DFT results

MnCaTe2 (C2/m) by SevenNet-l3i5 (machine-learned potential) => atomic volume 29.0 A^3/atom
MnCl2, 2D sheet by LDA+U (remark: not the ground state) => highest spin moment of any atom 4.565 μ_B
In4Pd3Au (P3m1) by PET-OMat-S (machine-learned potential) => formation energy per atom -0.20 eV/atom
cubic perovskite FeSrO3, antiferromagnetic order between adjacent (111) planes by PW91 => DOS within ~0.4 eV of EF 0.319 states/eV per atom, highest spin moment of any atom 2.789 μ_B; vs experiment: FeSrO3 (Pm-3m): ordered moment = 2.96 μB (for Fe, at 2 K, by neutron diffraction, on a single crystal)
NbCo3Li2O8 (R-3m), -3% axial strain along [1-100] at fixed cross-section by GGA-PBE => calculated min. direct gap 0.825 eV
YN (P6_3/mmc) by WC => calculated min. direct gap 0.847 eV; vs experiment: YN (Fm-3m): smallest direct gap = 1.45 eV (powder, optical absorption edge)
glaserite-type NaK3Se2O8 by r²SCAN (remark: doubtful) => harmonic average of the effective mass of holes over crystal directions 5.714 m₀
NiCoMo2P2 (P-62m) by RPBE => DOS within ~0.4 eV of EF 0.644 states/eV per atom
ScYO3 (R3c), in the unit cell of YLuO3 by HSE => calculated VBM–CBM gap 6.09 eV; vs experiment: ScYO3 (amorphous): band gap = 6.0 eV (film)
TaSbO5 (P1), P1 chemical order, 33% hetero-pairs by SevenNet-l3i5 (machine-learned potential) (remark: doubtful) => energy relative to the ordered Pm structure -18.97 meV/atom
Ta3C2Si (P6_3/mmc) by GGA-PBE => DOS within ~0.4 eV of EF 0.452 states/eV per atom
MoZrTe4 (P-6m2), +4.5% isotropic strain within the (0001) plane by rev-vdW-DF2 => strain energy 36.19 meV/atom, average in-plane stress (tensile positive) 4.537 GPa
6H-SiC (P6_3mc), relaxed from P63mc polymorph 1 by LDA => calculated VBM–CBM gap 1.99 eV; vs experiment: band gap = 3.0 eV (6H, indirect)
corundum-type Ti2O3 (R-3c), ε_[11-20] = -1%, uniaxial by GGA-PBE => strain energy 0.836 meV/atom, uniaxial stress (tension positive) -2.282 GPa
Ga2AsSb (Pmm2), +1% isotropic strain within the (001) plane by GGA-PBE => atomic volume 27.2 A^3/atom
GaLaTe2H2 (Pmm2) by GGA-PBE (remark: doubtful: it includes the strain energy of another functional's geometry) => formation energy per atom -0.34 eV/atom